Calculated properties

- C2In2VZr3 (space group P3m1, trigonal): GGA-PBEsol formation energy per atom -0.65 eV per atom
- In2PdZr (space group Cmcm, orthorhombic), (0 0 1) surface, film thickness 3.5 Å: r²SCAN workfunction 4.12 eV
- Al2As3B (space group Imm2, orthorhombic), (1 0 0) surface, film thickness 11.2 Å: HSE06 IP 5.61 eV
- TaNbSi2P2 (space group P4mm), S substituting for P (next to 4 Nb, 4 P and 1 Ta), 1 in 16: PET-MAD-S 1.6 (machine-learned potential) substitutional energy -0.23 eV
- CuMgNiSc (space group F-43m, cubic), cadmium substituting for scandium, 1 out of 8: LDA mean density of states in a window of roughly ±0.4 eV centred on E_F 0.609 states/eV per atom
- NiPd3Cu8Si4 (space group Immm): GGA-PBEsol formation energy per atom -0.26 eV per atom
- Co3FeNi2 (space group P3m1, trigonal): SevenNet-0 (machine-learned potential) G_VRH 63.24 GPa, Hill-averaged Young's modulus 161.9 GPa, stiffness matrix element C11 209.1 GPa, stiffness matrix element C12 52.79 GPa, stiffness matrix element C13 67.38 GPa, stiffness matrix element C33 346.4 GPa
- arsenic (space group P-3m1, trigonal), two-dimensional crystal, 4L: HSE06+D3(BJ) IP 4.82 eV
- AuGa2IrLa (space group P4/nmm, tetragonal), (1 0 0) surface, film thickness 8.6 Å: v2-sregTM mean density of states in a window of roughly ±0.2 eV centred on E_F 0.576 states/eV per atom
- Al2AsGaIn3Sb5 (space group P1, triclinic): MACE-MPA-0 (machine-learned potential) formation energy per atom -0.17 eV per atom
- Cu2O2Se2Sr2Zn (space group I4/mmm, tetragonal), (1 0 0) surface, film thickness 6.0 Å: LDA calculated band gap E_g 0.26 eV [measured: bulk Cu2O2Se2Sr2Zn (I4/mmm): band gap 2.16 eV (powder, diffuse reflectance)]
- TiSn2 (space group Fddd), (010) surface, 4.8 Å film: HSEsol workfunction 3.86 eV
- Cu3Pt4 (space group R3, rhombohedral), gold substituting for platinum (site 1 of 2), 1 out of 16: r2SCAN+SOC (remark: doubtful: it includes the strain energy of another functional's geometry) substitutional energy 0.28 eV
- ZrPtSe2Te2 (space group P-3m1): r2SCAN+rVV10 unit-cell parameter a 3.890 Å, unit-cell parameter c 12.07 Å
- As3Ga3InP (space group R3m, rhombohedral), (11-20) surface, film thickness 10.1 Å: HSE06 γ_surf 0.60 J m⁻²
- Cd2InO8Sc3 (space group Cm, monoclinic), neutral vacant oxygen site (site 8 of 8), supercell of 28 atoms: mBJ calculated largest eigenvalue gap in the neighborhood of the Fermi level 2.796 eV, calculated occupied-unoccupied gap 2.796 eV
- PdNi2Si2 (space group P4/mbm), neutral Ni vacancy, 30-atom cell: HSE06 mean density of states in a window of roughly ±0.4 eV centred on E_F 0.126 states/eV per atom
- AgBi2O6Pt (space group R3, rhombohedral), neutral hydrogen interstitial defect, supercell of 30 atoms: HSE06 (remark: doubtful: the average over energy may be far from the value at the Fermi level itself, and can even change the other way) mean density of states in a window of roughly ±0.4 eV centred on E_F 0.234 states/eV per atom
- Cd2Hg2S3Se (space group Pm, monoclinic), phosphorus substituting for selenium, 1 out of 4: GGA-PBEsol substitutional energy 1.43 eV
- Ga2Sr5 (space group C2/c, monoclinic), (1 0 0) surface, film thickness 9.0 Å: optB88-vdW (remark: doubtful: it includes the strain energy of another functional's geometry) γ_surf 0.51 J m⁻²
- F6GaNiTl (space group P312, trigonal), (11-20) surface, film thickness 7.8 Å: r2SCAN+rVV10 net spin moment 0.22 Bohr magnetons per atom
- CSi3 (space group R3, rhombohedral), neutral silicon-on-carbon antisite defect (site 3 of 3), supercell of 48 atoms: B1WC calculated largest eigenvalue gap in the neighborhood of the Fermi level 1.200 eV, calculated occupied-unoccupied gap 1.200 eV
- Ba2Cu2Mg (space group P4/mbm, tetragonal), neutral vacant barium site, relative to the pure elements, supercell of 40 atoms: HSE06 (remark: doubtful: it includes the strain energy of another functional's geometry) defect formation energy 1.69 eV
- Mg5Hf3 (space group P4/mmm): GGA-PBEsol bulk elastic modulus 55 GPa